Calculated properties

| Crystal | Symmetry | Case | Functional | Theoretical VBM–CBM gap [eV] | experiment |
|---|---|---|---|---|---|
| C2SiZr (10-10) | No. 186 | film thickness 8.5 Å | PBE0@PBE | 1.36 | - |
| O2PbSn | No. 99 | isolated sheet, 3 layers thick | HSE06@PBE | 0.94 | - |
| Mg2SSe (110) | No. 123 | film thickness 13.3 Å | GGA-PBEsol | 2.23 | - |
| reidite (zirconium silicate) | No. 88 | - | optB86b-vdW | 4.31 | ZrSiO4 (phase not stated): band gap 6.5 eV |
| rhombohedral Bi2Se3 | R-3m | sheet, 1 layer | r2SCAN+D3(BJ) | 1.23 | Bi2Se3 (tetradymite-type layered, R-3m): optical gap 0.63 eV (few layers, film, 3 layers, optical absorption) |
| NRu2 | No. 166 | - | GGA-PBE | 0.00 | - |
| HfO9Pb3SnZr | No. 8 | - | GGA-PBE | 3.08 | - |
| HfSnS2Se2 | Pm | sheet, 3 layers | LAK | 0.00 | - |
| PbSe2Sn | - | isolated sheet | GGA-PBE | 1.00 | - |
| AlInN2 | No. 115 | - | PBE0 | 3.00 | Al0.5In0.5N (alloy, wurtzite, P63mc): optical gap 2.56 eV (film, sputtered on sapphire, degenerate n-type 10^20-10^21 cm-3, Burstein-Moss shifted) |
| NiCu2 | Immm | (100) surface, 5.0 Å film | r²SCAN | 0.00 | - |
| hafnium titanate | No. 119 | - | GW (G0W0@PBE) | 3.83 | HfTiO4 (orthorhombic, Pbcn): optical gap 3.42 eV (nanostructure, nanocrystalline sputtered film, allowed indirect transition, optical transmission) |